chlorine monofluoride (P21/c, no. 14) (under an applied pressure of 6 GPa) was studied in r2SCAN+D3(BJ), where its volume equals 14.6 Å³ per atom.

tellurium trioxide (R-3c, no. 167) (-1.6% uniaxial strain parallel to [0001]) was studied in evGW@r2SCAN, where its theoretical bandgap energy equals 4.16 eV. In the lab, unstrained TeO3 (VF3-type rhombohedral (phase I, beta-TeO3), R-3c) shows a band gap of 3.25 eV (powder).

Ge9Si5 (R3m) was studied in GFN1-xTB (tight binding), where its volume equals 23.5 Å³ per atom.

Within DFT (PBEsol), BaAu2GaGe (F222, no. 22) is found to have a volume of 22.4 Å³ per atom.

Within mTASK, ZrAuIn (P63mc, no. 186) is found to have a D(E) averaged from about 0.2 eV below to about 0.2 eV above E_F of 0.230 states/eV per atom.

V2RhC (R3m, no. 160) was studied in HISS, where its volume equals 11.0 Å³ per atom.

ordered PbSe0.5Te0.5 (R-3m, no. 166) ((0001) biaxial strain, ε_∥ = +3%, ε_⊥ = 0) was studied in GFN1-xTB (tight binding) (remark: without LO-TO splitting), where its highest Γ-point phonon frequency equals 173 cm⁻¹.

Within vdW-DF3-opt2, ZrAl2 (P6/mmm) (-1.5% uniaxial strain along [1-100]) (remark: without LO-TO splitting) is found to have a highest Γ-point phonon frequency of 420 cm⁻¹.